| formula | space group | system | measured | theory | remark | result |
|---|---|---|---|---|---|---|
| beta-MoGe2 | I4/mmm | - | MoGe2 (Pnma): volume = 15.65 Å³/atom (diffraction) | TM | - | volume per atom 14.8 A^3/atom |
| Ti<sub>4</sub>CoAg<sub>3</sub> | P4/mmm, No. 123 | - | - | RPA@PBEsol | doubtful: it includes the strain energy of another functional's geometry | enthalpy of formation -0.02 eV atom⁻¹ |
| Li<sub>5</sub>NCl<sub>2</sub> | Immm, No. 71 | - | - | PBEsol+D3(BJ) | - | volume per atom 14.7 A^3/atom |
| In<sub>6</sub>TeSe<sub>2</sub>S<sub>3</sub> | P3m1, No. 156 | - | - | HSE06+D3 | - | calculated E<sub>gap</sub> 0.75 eV |
| TaMo3 | Fm-3m | - | - | SCAN | - | volume per atom 15.9 A^3/atom |
| C4H12F4O2S2Sn2 | P-1 | - | - | r2SCAN+D3(BJ) | - | calculated E<sub>gap</sub> 4.42 eV |
| CaRuPb<sub>2</sub>O<sub>6</sub> | R-3, No. 148 | uniaxial [1-100] strain of +3% | - | PBEsol+DMFT | - | largest lasting magnetic moment of any d shell in the paramagnetic regime 1.272 Bohr magnetons; maximum equal-time d-shell moment 2.041 Bohr magnetons |
| TlAgCdS2 | P2/c | - | - | DFT-LDA | - | hole conductivity effective mass (directional harmonic mean) 0.817 m0 |
| PtNi<sub>5</sub>Si<sub>6</sub> | Pmm2, No. 25 | - | - | DFT (PBEsol) | - | enthalpy of formation -0.54 eV atom⁻¹ |
| V<sub>7</sub>Si | I4/mmm, No. 139 | - | - | MACE-MPA-0 (machine-learned potential) | without LO-TO splitting | highest Γ-point phonon frequency 295 cm-1 |
| YAP (YAlO<sub>3</sub>) | - | +2% (100) biaxial strain | - | DFT (PBEsol) | - | hole conductivity effective mass (directional harmonic mean) 1.003 m0; ΔE vs. the undeformed cell 9.112 meV per atom; mean in-plane stress σ<sub>∥</sub> (positive = tensile) 7.165 GPa |
| Y2CoNi4Sn3 | P-4m2 | - | - | mBEEF | - | DOS within ~0.2 eV of E<sub>F</sub> 0.608 states/eV per atom; degree of spin polarisation around E<sub>F</sub> -10.80 %; largest atomic spin magnetic moment 1.918 Bohr magnetons |